DFT results

At the DFT (r2SCAN) level, rock-salt indium phosphide (-2.25% uniaxial strain along [111]) (remark: without LO-TO splitting) shows a highest-frequency Γ mode without LO–TO splitting of 164 cm-1. As measured, unstrained InP (zincblende, F-43m) has a highest zone-centre phonon of 308.2 cm⁻¹ (4.2 K, quoted from earlier work).
According to rigid-ion Morse (force field), rutile tin dioxide (space group #136) (+3.6% shear strain between [001] and [110]) (remark: without LO-TO splitting) has a highest-frequency Γ mode without LO–TO splitting of 859 cm-1. When unstrained SnO2 (rutile (cassiterite), P42/mnm) is measured, the highest zone-centre phonon is 773 cm⁻¹ (Raman).
At the PET-OMat-S+D3(BJ) (machine-learned potential) level, SnCl3Br (space group #31) (remark: without LO-TO splitting) shows a highest-frequency Γ mode without LO–TO splitting of 369 cm-1.
According to DFT-PBEsol, Ca2ThS4 (space group Cmmm) (remark: without LO-TO splitting) has a highest-frequency Γ mode without LO–TO splitting of 281 cm-1.
According to DFT-PBEsol, sodium indate (NaInO2) (space group #160) (remark: without LO-TO splitting) has a highest-frequency Γ mode without LO–TO splitting of 476 cm-1.
According to DFT (r2SCAN), AlAgSiS4 (space group #82) (+1% biaxial strain in the (001) plane) (remark: without LO-TO splitting) has a highest-frequency Γ mode without LO–TO splitting of 525 cm-1.
According to HSE06+D3, AlSCl (space group P3m1) (+0.5% uniaxial strain along [1-100]) (remark: without LO-TO splitting) has a highest-frequency Γ mode without LO–TO splitting of 589 cm-1.
According to PET-MAD-S 1.6 (machine-learned potential), K2Li4AsSb (space group Pmm2) (remark: without LO-TO splitting) has a highest-frequency Γ mode without LO–TO splitting of 430 cm-1.
At the hybrid DFT (HSE06) level, ScInK2S4 (space group #164) (remark: without LO-TO splitting) shows a highest-frequency Γ mode without LO–TO splitting of 360 cm-1.
At the SevenNet-0 (machine-learned potential) level, TiV2RuN2 (space group Imm2) (remark: without LO-TO splitting) shows a highest-frequency Γ mode without LO–TO splitting of 494 cm-1.
According to DFT (r2SCAN), ceria (CeO2) (space group Fm-3m) (-1% biaxial strain in the (001) plane) (remark: without LO-TO splitting) has a highest-frequency Γ mode without LO–TO splitting of 452 cm-1. As measured, unstrained CeO2 (cubic fluorite, Fm-3m) has a highest zone-centre phonon of 464 cm⁻¹ (ceramic, 300 K, Raman scattering).
At the r2SCAN+rVV10 level, GeCrTe3 (space group R-3) (remark: without LO-TO splitting) shows a highest-frequency Γ mode without LO–TO splitting of 294 cm-1. Measurements on it find a highest zone-centre phonon of 297.4 cm⁻¹ (layered rhombohedral R-3, single crystal, 8 K, polarized Raman).